{"compound": "PAsO4", "space_group": "Pnma", "method": "r2SCAN+D3(BJ)", "lattice constant a [Å]": 8.334, "lattice constant b [Å]": 5.033, "lattice constant c [Å]": 7.154, "experiment": "a = 8.431, b = 5.023, c = 7.204 Å (diffraction, on the paper's own axes)"}
{"compound": "InScCs2F6", "space_group": "Fm-3m", "method": "GGA-PBE", "volume [Å³ per atom]": 21}
{"compound": "ZrHf2S3Se3", "space_group": "P3m1", "method": "rev-vdW-DF2", "lattice constant a [Å]": 3.690, "lattice constant c [Å]": 17.97}
{"compound": "Sn3TiNa8O12", "space_group": "C2", "method": "HSE06", "remark": "doubtful: it includes the strain energy of another functional's geometry", "energy of mixing from Na2TiO3 and Na2SnO3 in the C2/c structure [meV/atom]": 12.61}
{"compound": "Hg2Zn3S4Se", "space_group": "Imm2", "system": "(010) surface, 7.9 Å film", "method": "GGA-PBEsol", "ionization potential [eV]": 5.4}
{"compound": "V4SrCs2O12", "space_group": "P4/mmm", "system": "F_O defect (2-fold site), 4.17% F doping", "method": "GGA-PBE", "net spin moment of the cell [μB]": 1, "largest spin moment on one atom [μB]": 0.256}
{"compound": "WC-type tungsten mononitride(11-20) surface", "system": "4.3-Å-thick slab", "method": "LDA", "density of states within about 0.2 eV of the Fermi level [states/eV per atom]": 0.653}
{"compound": "BiSb3Se6", "space_group": "Cm", "method": "GLLB-SC", "hole mass (harmonic mean over directions) [m_e]": 0.273}
{"compound": "NbLaBa2O6", "space_group": "C2/m", "system": "F_O defect (4-fold site), 16.7% F doping", "method": "GGA-PBE", "computed widest gap near the Fermi level [eV]": 3.160, "computed gap between filled and empty levels [eV]": 0.000}
{"compound": "Co2Sb(1 0 0) surface", "space_group": "P4/nmm", "system": "3.7-Å-thick slab", "method": "GGA-PBEsol", "density of states within about 0.2 eV of the Fermi level [states/eV per atom]": 1.118, "spin polarisation near the Fermi level [%]": -67.17, "largest spin moment on one atom [μB]": 1.653}
{"compound": "wurtzite CuCl", "space_group": "P63mc", "system": "(11-20) surface, 3.7 Å film", "method": "RPBE", "computed band gap [eV]": 2.0, "experiment": "bulk CuCl (sphalerite, F-43m): band gap 3.4 eV (4.2 K, direct)"}
{"compound": "ordered MoTe0.5S1.5", "space_group": "Cm", "system": "two-dimensional crystal, 2 ML", "method": "LDA", "remark": "doubtful", "ionization potential [eV]": 4.3}
{"compound": "Sn2Pb3S5", "space_group": "C2/m", "method": "PET-OMat-S (machine-learned potential)", "volume [Å³ per atom]": 26}
{"compound": "Ni3Pt", "system": "thin (111)-oriented layer, around 8 angstroms thick, outermost platinum swapped out for germanium", "method": "GGA-PBEsol", "net moment [μB per atom]": 0.3}
{"compound": "BiSbS3", "space_group": "C2/m", "method": "PBEsol+D3", "remark": "doubtful: it includes the strain energy of another functional's geometry", "energy of formation [eV per atom]": -0.4}
{"compound": "ThSbTe", "space_group": "P4/nmm", "system": "(100) surface, 8.8 Å film", "method": "r²SCAN", "ionization potential [eV]": 4.4}
{"compound": "GaTi2Si", "space_group": "Pmc21", "method": "GGA-PBE", "density of states within about 0.2 eV of the Fermi level [states/eV per atom]": 0.687}
{"compound": "Sn2Ge2C", "space_group": "Cm", "system": "In_Sn defect (site 2 of 4), 12.5% In doping", "method": "GGA-PBE", "remark": "doubtful", "density of states within about 0.4 eV of the Fermi level [states/eV per atom]": 0.175}
{"compound": "B20 MnSi", "space_group": "P213", "system": "(001) surface, 6.7 Å film", "method": "r²SCAN", "density of states within about 0.2 eV of the Fermi level [states/eV per atom]": 0.540, "spin polarisation near the Fermi level [%]": 0.12, "largest spin moment on one atom [μB]": 3.058}
{"compound": "MgCd4ZnSeS5", "space_group": "Pm", "method": "LDA", "hole mass (harmonic mean over directions) [m_e]": 0.339, "energy of mixing from MgCd4ZnSe6 and MgCd4ZnS6 in the Pm structure [meV/atom]": 11.84}
{"compound": "beta-cuprous mercuric iodide(1 0 1) surface", "system": "16.2-Å-thick slab", "method": "r²SCAN", "ionization potential [eV]": 5.4}
{"compound": "ordered Sn0.5Si0.5O2(0 1 0) surface", "space_group": "Cmmm", "system": "12.9-Å-thick slab", "method": "LDA", "electron affinity [eV]": 6.1}
{"compound": "SiGe", "space_group": "P3m1", "method": "r²SCAN", "computed widest gap near the Fermi level [eV]": 0.665, "computed gap between filled and empty levels [eV]": 0.665, "experiment": "Si0.5Ge0.5 (alloy, amorphous): optical gap 1.43 eV (film, hydrogenated a-Si,Ge:H, about 50 at.% Ge, magnetron sputtered, Tauc plot)"}
{"compound": "hexagonal close-packed aluminium(0001) surface", "system": "11.7-Å-thick slab", "method": "WC", "surface energy [J/m²]": 0.9, "experiment": "Al (Fm-3m): mean surface energy 0.98 J/m²"}